First-principles data

IrNiCuAl3 [P4mm] was studied in HSE12, where its volume equals 13 Å³ per atom.
Within PET-OMat-S (machine-learned potential), Zr3NbGa2C2 [P3m1] is found to have a volume of 16 Å³ per atom.
Experiment gives unstrained SnS (Pnma) a volume of 24.31 Å³/atom (diffraction). Within r2SCAN meta-GGA, α-SnS [Pnma] (-0.75% axial strain in the [010] direction) is found to have a volume of 26 Å³ per atom.
In the lab, LiMgPtSn (F-43m) shows a volume of 16.36 Å³/atom (diffraction). Within r2SCAN meta-GGA, LiMgPtSn [F-43m] is found to have a volume of 17 Å³ per atom.
Within OFR2, Ba2MgAu [Amm2] is found to have a volume of 37 Å³ per atom.
Mo3In [Cmmm] was studied in DFT (PBEsol), where its volume equals 17 Å³ per atom.
RbCd4P2Sb [R-3m] was studied in HSE06 hybrid DFT, where its volume equals 28 Å³ per atom.
Pt3Si [Pm-3m] was studied in OFR2, where its volume equals 15 Å³ per atom.
When unstrained ZrGeO4 (I41/a) is measured, the volume is 10.41 Å³/atom (diffraction). Within DFT (PBEsol), ZrGeO4 [I41/a] (+0.75% biaxial strain in the (001) plane) is found to have a volume of 10 Å³ per atom.
Measurements on CaTe (Fm-3m) find a volume of 31.93 Å³/atom (diffraction). Within PET-OMat-S (machine-learned potential), CaTe [P6_3/mmc] is found to have a volume of 33 Å³ per atom.
Cs2K3ClI4 [Immm] was studied in DFT (PBEsol), where its volume equals 46 Å³ per atom.
Within r2SCAN meta-GGA, MgPb5SSe5 [P2/m] (biaxial ε_∥ = +1.5%, (001) plane) is found to have a volume of 28 Å³ per atom.
Within HSE06 hybrid DFT, GdTeCl [P4/nmm] is found to have a volume of 26 Å³ per atom.
Within optB88-vdW, Mg2Pd2Ga [Immm] is found to have a volume of 18 Å³ per atom.
Within DFT (PBEsol), Zr2Ru [P-3m1] is found to have a volume of 18 Å³ per atom.
MoPAs [Cmc21] (-0.75% biaxial strain in the (001) plane) was studied in MACE-MPA-0 (machine-learned potential), where its volume equals 15 Å³ per atom.
Within DFT (PBEsol), Ba2Sr2Pd [P4/mmm] is found to have a volume of 46 Å³ per atom.
In the lab, unstrained SnO2 (P42/mnm) shows a volume of 11.91 Å³/atom (diffraction). Within PET-OMat-S+D3(BJ) (machine-learned potential), rutile SnO2 (biaxial ε_∥ = -2.4%, (100) plane) is found to have a volume of 12 Å³ per atom.
Within HSE06 hybrid DFT, Y2CoPtB [P4/mmm] (biaxial ε_∥ = +1.5%, (110) plane) is found to have a volume of 19 Å³ per atom.
Ru2Ni4AlGe5 [I4/mmm] was studied in DFT (PBEsol), where its volume equals 13 Å³ per atom.
Sc4InAl [P-6m2] was studied in LAK, where its volume equals 23 Å³ per atom.
When unstrained Ge (Fd-3m) is measured, the volume is 22.64 Å³/atom (298 K, diffraction). lonsdaleite Ge (+1% axial strain in the [1-100] direction) was studied in Tersoff (force field), where its volume equals 23 Å³ per atom.
Within r2SCAN meta-GGA, Pt3P2 [P-4m2] is found to have a volume of 16 Å³ per atom.
Within Hartree-Fock, CsNdS2 [P6_3/mmc] (P = 2 GPa) is found to have a volume of 33 Å³ per atom.
MoSi2-type Au2Al [I4/mmm] was studied in optB88-vdW, where its volume equals 17 Å³ per atom.
BaMgTe2 [R-3m] was studied in r2SCAN meta-GGA, where its volume equals 34 Å³ per atom.
Within DFT (PBEsol), GaAl6BN8 [P-4m2] (biaxial ε_∥ = +2%, (001) plane) is found to have a volume of 10 Å³ per atom.
MgCdTe2 [I-42d] was studied in DFT-LDA, where its volume equals 33 Å³ per atom.
Al3BN2P2 [P-4m2] (P = 12 GPa) was studied in PET-OMAD-S+D3(BJ) (machine-learned potential), where its volume equals 12 Å³ per atom.
Within AM05, Zn5Se2Te3 [R3m] is found to have a volume of 27 Å³ per atom.
Within optPBE-vdW, NaAuBaTe2 [P2/c] is found to have a volume of 37 Å³ per atom.
Within BEEF-vdW, HfTi2GeC4 [P3m1] is found to have a volume of 14 Å³ per atom.